Calculated properties

orthorhombic GaTaO₄ (gallium tantalate) (Cmmm, no. 65) by RPA@r²SCAN → E_form -2.63 eV per atom
TiRhPtAu (Pmmm) by PBEsol → bulk modulus B 238 GPa
monoclinic VNbW₂C₂ (Pm, no. 6), constrained to the TaNbW₂C₂ lattice by r²SCAN → electron-phonon mass enhancement parameter λ 0.395, conduction-electron mean free path at 300 K 6.726 nm
rock-salt gallium nitride (Fm3̄m, no. 225), (111) plane strained biaxially by -3%, remaining dimensions unchanged by PET-OMat-S+D3(BJ) (machine-learned potential) (remark: without LO-TO splitting) → top zone-centre optical mode 298 cm⁻¹; vs expt.: unstrained GaN (F-43m): highest zone-centre phonon = 552 cm⁻¹
monoclinic Mg₄ZnCdO₆ (C2/m, no. 12) by RPA@r²SCAN → mixing energy relative to Mg₂CdO₃ and Mg₂ZnO₃ in the P3̄m1 structure 20.07 meV/atom
orthorhombic Cu₃VS₂Te₂ (Cmm2, no. 35) by MS-PBEl (remark: doubtful: it includes the strain energy of another functional's geometry) → E_form -0.39 eV per atom
BaSc2As2 (I4/mmm) by PBEsol → basal-plane ρλ 18.62 10⁻¹⁶ Ω m², product of resistivity and electron mean free path along the c direction 15.67 10⁻¹⁶ Ω m², Poisson's ratio (Voigt–Reuss–Hill average) 0.268, longitudinal wave speed cL in a polycrystal 3.998 km s⁻¹, vt (polycrystal) 2.252 km s⁻¹, Debye temperature (elastic) 252.7 K
tetragonal Cu₂InO₄ (I4₁/a, no. 88) by r²SCAN → a-axis lattice constant 5.496 angstrom, lattice parameter c 9.534 angstrom, density ρ 7.055 g/cm^3, mean NN distance 1.921 angstrom
rhombohedral SrAu₂Cd (R3̄m, no. 166) by r²SCAN (remark: doubtful) → intraband plasma energy for polarisation parallel to the c axis 3.747 eV, product of resistivity and electron mean free path along the c direction 29.41 10⁻¹⁶ Ω m²
orthorhombic Sn₃PbSe₂Te₂ (Fmm2, no. 42) by rMS-RPBEl → mixing energy relative to Pb₂SeTe and Sn₂SeTe in the Pmm2 structure 5.137 meV/atom
cubic Zn₄SnSiO₈ (F4̄3m, no. 216) by HSE06 → effective mass of electrons 0.28 mₑ
2H-Si₀.₅Ge₀.₅, -1.2% equibiaxial strain in (0001) by HSE06 → calculated band gap 0.98 eV; vs expt.: Si0.5Ge0.5 (alloy, amorphous): optical gap = 1.43 eV (film, hydrogenated a-Si,Ge:H, about 50 at.% Ge, magnetron sputtered, Tauc plot)